Computed values

1. TiIrMgAl (F-43m): SCAN atomic volume 14.8 A^3/atom
2. rock-salt baria, at 0.5 GPa: DFT (PBEsol) atomic volume 20.5 A^3/atom
3. ordered TiS0.5Se1.5 (P-3m1): DFT-LDA atomic volume 19.3 A^3/atom
4. V4B2SnGe (P-6m2): DFT (PBEsol) atomic volume 12.8 A^3/atom
5. Mg4RhPd2Au (R-3m), under uniaxial strain of -1% in the [0001] direction: HSE06 hybrid DFT atomic volume 15.8 A^3/atom
6. MnVCo6Ga4 (C2/m): r2SCAN meta-GGA (remark: doubtful) atomic volume 11.7 A^3/atom
7. Ge2SiC (Pmm2): r2SCAN meta-GGA (remark: doubtful: the k-mesh, or the interpolation on it, may be too coarse) atomic volume 15.9 A^3/atom
8. V6CuNi (Pm-3): r2SCAN+SOC atomic volume 12.6 A^3/atom
9. CsNaS (R-3m): HSE06 hybrid DFT atomic volume 35.4 A^3/atom; vs observed: CsNaS (P4/nmm): volume 30.43 Å³/atom (diffraction)
10. CsKCdS2 (P3m1): r2SCAN meta-GGA atomic volume 32.7 A^3/atom
11. cubic dimagnesium silicide, at 1.5 GPa: DFT (PBEsol) atomic volume 20.6 A^3/atom; vs observed: Mg2Si (Fm-3m) at ambient pressure: volume 21.22 Å³/atom (diffraction)
12. ordered In0.5Al0.5N (R3m): r2SCAN meta-GGA atomic volume 12.9 A^3/atom
13. Cs2K2OAt2 (I4/mmm): DFT (PBEsol) atomic volume 40.7 A^3/atom
14. PbCl4 (I-42m), at 6 GPa: HSE06+D3 atomic volume 24.1 A^3/atom; vs observed: PbCl4 (C2/c) at ambient pressure: volume 30.40 Å³/atom (150 K, diffraction)
15. rock-salt sodium bromide (Fm-3m): r2SCAN+D3(BJ)-ATM atomic volume 25.7 A^3/atom; vs observed: volume 26.64 Å³/atom (diffraction)
16. lithium aluminum disulfide (LiAlS2) (P-4m2): WC atomic volume 19.4 A^3/atom